First-principles data

compound & space group & lab value & theory & volume [Å³/atom] \\
\hline
beta-SrCN$_{2}$ & - & volume = 17.12 Å³/atom (293 K, diffraction) & HSE & 17.2 \\
Bi$_{2}$GeTe$_{4}$ & R$\bar{3}$m & volume = 29.61 Å³/atom (diffraction) & vdW-DF3-opt2 & 32.3 \\
Sc$_{2}$TeS$_{2}$ & P$\bar{3}$m1 & - & HSE06+D3 & 21.7 \\
Fe$_{2}$C & Pnnm & - & r²SCAN & 9.5 \\